First-principles data

Within DFT-PBEsol, rock-salt PbSe (external pressure of 1.5 GPa) (remark: doubtful: the gap is so narrow that the bands may be crossed or inverted) is found to have a computed VBM–CBM gap of 0.08 eV. In the lab, PbSe (NaCl type, Fm-3m) at ambient pressure shows a band gap of 0.26 eV (at L).
Ga5AlN6 in P3m1 was studied in HSE06@PBE, where its computed VBM–CBM gap equals 3.46 eV.
ordered Cd₀.₇₅Zn₀.₂₅Se in No. 6 (uniaxial [100] strain of +2.4%) was studied in HSE06@PBE, where its computed VBM–CBM gap equals 1.39 eV.
HfPtSe₄ in No. 10 ((100) biaxial strain, ε = -1.6%) was studied in PBE+D3(BJ), where its computed VBM–CBM gap equals 0.00 eV.
pyrite CuS₂ (uniaxial [111] strain of -1%) was studied in DFT-PBEsol, where its computed VBM–CBM gap equals 0.00 eV. As measured, unstrained CuS2 (pyrite, Pa-3) has a band gap of 0 eV (a metal, no gap).
NaCl-type CdS was studied in HSE06@PBE, where its computed VBM–CBM gap equals 1.11 eV. When CdS (P63mc) is measured, the band gap is 2.42 eV.
Within PBE0@PBE, cubic HfO2 in Fm-3m is found to have a computed VBM–CBM gap of 6.36 eV. In experiments on HfO2 (monoclinic, P21/c), the band gap is 5.7 eV.
SnSi₂O₆ in No. 5 (uniaxial [100] strain of -0.5%) was studied in DFT-PBE, where its computed VBM–CBM gap equals 3.24 eV.
Within DFT-HSE06, In2AlAs3 in P3m1 is found to have a computed VBM–CBM gap of 0.77 eV.
Hf₂TiS₆ in No. 164 (in the Hf₂TiSe₆ lattice) was studied in DFT-HSE06, where its computed VBM–CBM gap equals 1.39 eV.
Within DFT (LDA), ordered Ga₀.₂Al₀.₈Sb in No. 8 ((100) biaxial strain, ε = +1.2%) is found to have a computed VBM–CBM gap of 0.62 eV. When Ga0.2Al0.8Sb (alloy, F-43m) is measured, the band gap is 1.49 eV (300 K, cast ingot, p-type 8.6e17 to 2.8e18 cm-3, optical).
Within DFT-PBEsol, an isolated sheet of Hf₂TiSe₆ (ε = +2% along the shortest lattice translation, zero transverse strain) is found to have a computed VBM–CBM gap of 0.00 eV.
ZrSnSe₄ in No. 82 was studied in HSE06@PBE, where its computed VBM–CBM gap equals 1.68 eV.
Within DFT-PBEsol, AgGaSn in No. 107 is found to have a computed VBM–CBM gap of 0.00 eV.
Within HSE06@PBE, ordered ZnS₀.₅Se₀.₅ in No. 156 is found to have a computed VBM–CBM gap of 2.42 eV.
Within DFT-PBEsol, NiTa₂O₆ in No. 2 ((001) biaxial strain, ε = +1%) is found to have a computed VBM–CBM gap of 0.90 eV.
HfZrSi2O8 in I-4m2 was studied in DFT-r2SCAN, where its computed VBM–CBM gap equals 5.33 eV.
Within DFT-HSE06, Ba₂TiPbO₆ in No. 38 (uniaxial [100] strain of -4.5%) is found to have a computed VBM–CBM gap of 2.09 eV.
Cd₃F₂Br₂Cl₂ in No. 69 was studied in HSE06@PBE, where its computed VBM–CBM gap equals 3.55 eV.
GaP in No. 186 (external pressure of 10 GPa) was studied in PBE0@PBE, where its computed VBM–CBM gap equals 2.67 eV. When GaP (P63mc) is measured, the band gap is 2.19 eV (nanostructure, film, 10 K, photoluminescence excitation).
cubic LaAlO₃ was studied in GW (G₀W₀@PBE), where its computed VBM–CBM gap equals 4.59 eV. In experiments on LaAlO3 (amorphous), the band gap is 5.6 eV.
Within DFT-PBE, L10 MnGa in P4/mmm (no spin) is found to have a computed VBM–CBM gap of 0.00 eV.
Al₃BAs₄ in No. 160 was studied in DFT (LDA), where its computed VBM–CBM gap equals 0.43 eV.
Within PBE0@PBE, ordered MoSe₀.₅Te₁.₅ in No. 187 ((0001) biaxial strain, ε = -0.5%) is found to have a computed VBM–CBM gap of 1.42 eV.